Calculated properties

## zirconium titanium telluride (ZrTi2Te6) (P-31m, trigonal), In at the Ti position, substituted fraction x = 1/6
r2SCAN+rVV10 results
density of states within about 0.4 eV of the Fermi energy: 0.389 states/eV per atom

## L12 Al3Ti (Pm-3m, cubic), Pb at the Al position, substituted fraction x = 1/24
rVV10 results
remark: doubtful: it includes the strain energy of another functional's geometry
ΔE_sub: 2.53 eV

## Y-Co-Ag compound Y2CoAg (P4/mmm, tetragonal), Ni at the Co position, substituted fraction x = 1/8
DFT (r2SCAN) results
density of states within about 0.4 eV of the Fermi energy: 0.606 states/eV per atom
spin polarization near the Fermi level: 7.59 %
net spin magnetisation per cell: 5.893 μ_B
largest local magnetic moment (spin contribution): 1.414 μ_B

## CaMg2MnSe4 (Fmmm), As substituting for Se (next to 1 Ca, 4 Mg and 1 Mn), 1 in 16
DFT (r2SCAN) results
ΔE_sub: 2.24 eV

## Sr-La-In compound SrLa5In6 (Immm, orthorhombic), neutral In self-interstitial, cell size N_atoms = 24
DFT (r2SCAN) results
density of states within about 0.4 eV of the Fermi energy: 0.665 states/eV per atom

## bismuth chromium fluoride (BiCrF6) (R-3, rhombohedral)
DD-PBE0 results
calculated max. energy gap near EF: 6.584 eV
calculated E_LUMO − E_HOMO: 6.584 eV
largest local magnetic moment (spin contribution): 2.595 μ_B

## CuAl7 (P4/mmm), Au substituting for Cu, 1 in 4
DFT-PBEsol results
remark: doubtful
density of states within about 0.4 eV of the Fermi energy: 0.358 states/eV per atom

## L12 YPd3 (Pm-3m), (111) surface, 7.0 Å film
hybrid DFT (HSE06) results
calculated band gap: 0.00 eV
lab value: bulk YPd3 (Pm-3m): band gap = 0 eV (a metal, no gap)

## Mn2FeCo, (11-20) film, about 7 Å thick, with Ti for the outermost Mn
DFT (LDA) results
remark: doubtful
work function φ: 3.56 eV

## BeCN2 (I-4m2, tetragonal), (100) surface, d_slab = 11.8 Å
MGGAC results
IP: 6.53 eV

## MnGeTe3 (R-3, rhombohedral), atomically thin sheet, 1-layer slab
r2SCAN+rVV10 results
cleavage energy: 0.34 J m⁻²

## indium titanium fluoride (InTiF5) (Imm2, orthorhombic), (010) surface, d_slab = 13.4 Å
hybrid DFT (HSE06) results
calculated min. direct gap: 2.545 eV

## Ni-Al compound Ni4Al (Imma, orthorhombic), (100) surface, d_slab = 7.6 Å
hybrid DFT (HSE06) results
density of states within about 0.2 eV of the Fermi energy: 0.216 states/eV per atom
spin polarization near the Fermi level: 20.73 %
largest local magnetic moment (spin contribution): 0.978 μ_B

## scandium indium bismuth nitride (Sc4InBiN2) (P-6m2, hexagonal), neutral Bi-site vacancy, cell size N_atoms = 32
MVS results
density of states within about 0.4 eV of the Fermi energy: 0.468 states/eV per atom

## Cd2Ag4SiGeS8 (Pm, monoclinic)
DFT (LDA) results
calculated band gap: 0.87 eV

## SbAt3 (R-3, rhombohedral), atomically thin sheet, 1-layer slab
r2SCAN+D3(BJ) results
CBM effective mass: 0.27 m₀

## lithium zirconium fluoride (Li2ZrF6) (P-31m, trigonal), (10-11) surface, d_slab = 9.5 Å
HISS results
IP: 12.26 eV

## Ru-Cu-Al compound Ru3Cu2Al5 (P2/m, monoclinic)
DFT-PBEsol results
heat of formation: -0.56 eV atom⁻¹

## indium gallium selenide (InGaSe3) (P21/m, monoclinic), atomically thin sheet, layer count 2
r2SCAN+D3(BJ) results
CBM depth below vacuum: 4.57 eV

## Ca-Mg-Y-Zn compound CaMgYZn, (110)-oriented film, about 10 Å thick, with barium in place of the outermost calcium
DFT-PBEsol results
work function φ: 2.77 eV

## infinite-layer SrCuO2 (P4/mmm), Bi substituting for Cu, 1 in 8
DFT (r2SCAN) results
remark: doubtful: the average over energy may be far from the value at the Fermi level itself, and can even change the other way
density of states within about 0.4 eV of the Fermi energy: 0.165 states/eV per atom

## Fe-Cu-Pt-Pd compound FeCu3PtPd4 (Fmm2, orthorhombic)
EAM (force field) results
polycrystalline transverse sound velocity: 2.040 km s⁻¹
θD from the mean sound velocity: 287.4 K

## V (Pm-3n), (001) surface, 8.9 Å film
DFT (r2SCAN) results
work function φ: 4.32 eV
lab value: V (Im-3m): work function = 4.3 eV

## SrPdSb (I41md), neutral Sr vacancy, 30-atom cell
DFT (r2SCAN) results
mean radial displacement of the defect's first coordination shell (positive outward): -0.010 Å
maximum host-atom displacement Δr_max: 0.077 Å